Calculated properties

crystal	symmetry	case	functional	remark	result	experiment
HfSnSe4	No. 164	Cl_{Se} (next to 3 Hf), 1/16 substitution	r²SCAN+D3(BJ)	-	lattice constant a 3.770 Å; lattice constant c 12.42 Å; mean distance from the doped site to its 3 nearest neighbours 2.680 Å; change in volume per atom -1.021 %	-
BaCdAlSi2	No. 156	V_{Si}^{0} (next to 1 Al and 3 Cd), 30-atom supercell, referenced to the pure elements	SevenNet-l3i5 (machine-learned potential)	-	defect formation energy -0.13 eV	-
Ti2CN	R-3m	(11-20) surface, 9.0 Å film	PBE	-	work function 3.63 eV	-
calcium zirconium oxide (CaZrO3)	No. 156	(11-20)-oriented surface, film thickness 3.5 Å	PBE	-	ionization energy 5.35 eV	-
ordered Zr0.5Hf0.5O2(010) surface	No. 11	film thickness 6.9 Å	HSE06@PBE	-	theoretical smallest direct gap 6.306 eV	-
magnesia (MgO)	-	(001)-oriented surface, film thickness 6.3 Å	PBE+D2	-	electron affinity 1.72 eV	MgO (Fm-3m): electron affinity 1 eV
hexagonal MnCoGe(11-20) surface	-	film thickness 4.1 Å	PBE	-	work function 4.53 eV	-
boric oxide (B2O3)	No. 167	two-dimensional (2D) nanosheet, 1 layer thick	LDA	-	electron affinity 2.27 eV	-
Ti3GaAl2	P2/m	-	MACE-MPA-0 (machine-learned potential)	-	volume 16.0 Å³/atom	-
MoNbSe4	P-6m2	-	GFN1-xTB (tight binding)	doubtful: it relaxed to a cell whose proportions differ from the given one's by over 8%	density of states within about 0.4 eV of the Fermi level 0.551 states/eV per atom	-
AgCuNiSn	Pmn21	-	PET-OMat-S (machine-learned potential)	-	volume 15.3 Å³/atom	-
dhcp cobalt	-	-	MEAM (force field)	-	volume 11.1 Å³/atom	Co (Fm-3m): volume 11.13 Å³/atom (diffraction)